First-principles data

r2SCAN predicts that HfPdGe (Cmc21, No. 36) has an atomic volume of 17.4 Å^3/atom.
r2SCAN gives HgSn3SbAs (P21/m, No. 11) an atomic volume of 26.9 Å^3/atom.
r²SCAN+SOC predicts that Sr3Li2AuSn3 (R32, No. 155) has an atomic volume of 27.7 Å^3/atom.
HSE06 predicts that BaS3 (Aea2) has an atomic volume of 28.8 Å^3/atom. Experiment gives BaS3 (P21212) a volume of 24.16 Å³/atom (diffraction).
SevenNet-l3i5 (machine-learned potential) gives Sr2IrO4 (I4/mmm, No. 139) an atomic volume of 14.3 Å^3/atom. Experiment gives Sr2IrO4 (I41/acd) a volume of 13.89 Å³/atom (diffraction).
SevenNet-l3i5 (machine-learned potential) gives TiTa (P4/nmm, No. 129) an atomic volume of 17.7 Å^3/atom.
PBEsol predicts that Mg2CdAg3Cu2 (C222, No. 21) has an atomic volume of 16.0 Å^3/atom.
LDA gives auricupride (AuCu3) an atomic volume of 12.4 Å^3/atom. In the lab, it shows a volume of 13.08 Å³/atom (diffraction).
HSE06 predicts that Pd2CuIn3 (P4/mmm, No. 123) has an atomic volume of 17.4 Å^3/atom.
MACE-MPA-0+D3(BJ) (machine-learned potential) predicts that ZrS2I2 (C2/m) has an atomic volume of 30.0 Å^3/atom.
r2SCAN predicts that Fe2Ge (P-62m, No. 189) has an atomic volume of 12.5 Å^3/atom.
r2SCAN gives ScRhPtIn (I-4m2, No. 119) an atomic volume of 16.8 Å^3/atom.
PET-OMat-S (machine-learned potential) predicts that Fe3Co3Ni (I4mm, No. 107) has an atomic volume of 11.4 Å^3/atom.
PET-MAD-S 1.6 (machine-learned potential) predicts that Hf2Zr2GaSi (C2, No. 5) has an atomic volume of 19.6 Å^3/atom.
r2SCAN gives HfTa5W6 (Immm) an atomic volume of 17.0 Å^3/atom.
PBEsol gives ZrPtPd2 (P4/mmm, No. 123) an atomic volume of 15.7 Å^3/atom.
MACE-MPA-0 (machine-learned potential) predicts that Au4InSnSb2 (I4/mmm) has an atomic volume of 24.0 Å^3/atom.
HSE06 gives Mg2ZnO3 (Cmmm, No. 65) an atomic volume of 9.4 Å^3/atom.
r2SCAN predicts that Sr2MnReSi2 (P-4m2, No. 115) has an atomic volume of 25.2 Å^3/atom.
rev-vdW-DF2 predicts that 3R-Lu2CCl2 has an atomic volume of 20.1 Å^3/atom.
LDA predicts that Ca2NbN3 (C2/c, No. 15) has an atomic volume of 14.8 Å^3/atom.
r²SCAN+D3(BJ) predicts that IrBiO4 (P21/c, No. 14) has an atomic volume of 12.4 Å^3/atom.
PBEsol gives Cs2K2Zn4Sb3P (Cm, No. 8) an atomic volume of 31.1 Å^3/atom.
MACE-MPA-0 (machine-learned potential) gives Mo3Rh (Pm-3n, No. 223) an atomic volume of 15.4 Å^3/atom.